DFT results

mBEEF run on TiAlCo2 [P4/mmm, tetragonal] finished: formation energy per atom = -0.7 eV/atom; vs measured: TiAlCo2 (Fm-3m): formation enthalpy = -220 kJ/mol (powder, 298 K, high-temperature direct synthesis calorimetry)
HSE run on Mg3Pt3Zn2 [Immm, orthorhombic] (remark: doubtful: it includes the strain energy of another functional's geometry) finished: formation energy per atom = -0.8 eV/atom
HSE run on In7Te [Fm-3m] finished: formation energy per atom = 0.0 eV/atom
r²SCAN run on MnFe6Ge6 [P6/mmm, hexagonal] finished: formation energy per atom = -0.1 eV/atom
N12 run on Hf4TiV [Amm2] finished: formation energy per atom = 0.1 eV/atom
MACE-MPA-0+D3(BJ) (machine-learned potential) run on C2H8Cl2N4Se2Zn [P-1, triclinic] finished: formation energy per atom = -0.5 eV/atom
HSE run on ScCsSe2 [R-3m] finished: formation energy per atom = -1.8 eV/atom
rev-vdW-DF2 run on Hf4ZrSe8Te2 [P3m1, trigonal] finished: formation energy per atom = -1.2 eV/atom
GGA-PBEsol run on GaInO3 [Cmcm] finished: formation energy per atom = -1.7 eV/atom
GGA-PBEsol run on BaTiS3 [P4mm] finished: formation energy per atom = -1.7 eV/atom
GGA-PBEsol run on EuNiPb3 [I4mm, tetragonal] finished: formation energy per atom = -0.2 eV/atom
RPA@r2SCAN run on TiTaAl [P63/mmc, hexagonal] finished: formation energy per atom = -0.3 eV/atom
HSE run on Fe2RuB3 [R32, rhombohedral] finished: formation energy per atom = 0.2 eV/atom
r²SCAN run on Ba2IrAl [R3m, rhombohedral] finished: formation energy per atom = -0.4 eV/atom
r²SCAN run on TaNiAgAl [F-43m, cubic] finished: formation energy per atom = 0.0 eV/atom
SevenNet-0 (machine-learned potential) run on NaGdRuH6 [F-43m, cubic] finished: formation energy per atom = -0.6 eV/atom
RPA@r2SCAN run on CuScSe2 [P3m1, trigonal] (remark: doubtful: it includes the strain energy of another functional's geometry) finished: formation energy per atom = -1.3 eV/atom
GGA-PBEsol run on BeHg3Se2Te2 [Cmm2, orthorhombic] finished: formation energy per atom = -0.2 eV/atom
GGA-PBEsol run on RuPtAg2Al4 [P4mm, tetragonal] finished: formation energy per atom = -0.5 eV/atom
HSE run on RbKCu4Cl4I2 [Pm] finished: formation energy per atom = -1.1 eV/atom
GGA-PBEsol run on MgAg2ZrSe4 [I-4, tetragonal] finished: formation energy per atom = -0.7 eV/atom
GGA-PBEsol run on TlIrS2 [P63/mmc, hexagonal] finished: formation energy per atom = -0.4 eV/atom
HSE run on Ti2NiSi2 [P4/mbm, tetragonal] finished: formation energy per atom = -0.8 eV/atom
HSE run on Ti4AlGeC2 [P-6m2, hexagonal] finished: formation energy per atom = -0.9 eV/atom
rSCAN run on RaAgSF [P4/nmm, tetragonal] finished: formation energy per atom = -2.2 eV/atom
DFT-LDA run on VPd5As [P4/mmm, tetragonal] finished: formation energy per atom = -0.3 eV/atom
GGA-PBEsol run on AgPd3Au2Sn8 [Pm, monoclinic] finished: formation energy per atom = -0.3 eV/atom
LAK run on YPd2Pb2 [I4/mmm, tetragonal] (remark: doubtful: it relaxed to a cell whose proportions differ from the given one's by over 8%) finished: formation energy per atom = -0.2 eV/atom
RPA@r2SCAN run on ZrScGa4 [P6/mmm, hexagonal] finished: formation energy per atom = -0.5 eV/atom
r²SCAN run on tantalum monoxide [I-4m2, tetragonal] finished: formation energy per atom = -1.5 eV/atom
HSE run on Pb4HgS4Te [I4/m, tetragonal] (remark: doubtful: it includes the strain energy of another functional's geometry) finished: formation energy per atom = -0.4 eV/atom
WC run on PdAu5Cu4 [Cmmm, orthorhombic] finished: formation energy per atom = -0.1 eV/atom